Calculated properties

Ni3Ag3Sn2 in Pm, +1.6% uniaxial strain along [100] / DFT (PBEsol) / volume 15.5 Å³ per atom
CoO in R3m, -2% biaxial strain in the (0001) plane / DFT (PBEsol) / volume 10.4 Å³ per atom; vs experiment: unstrained CoO (Fm-3m): volume = 9.65 Å³/atom (diffraction)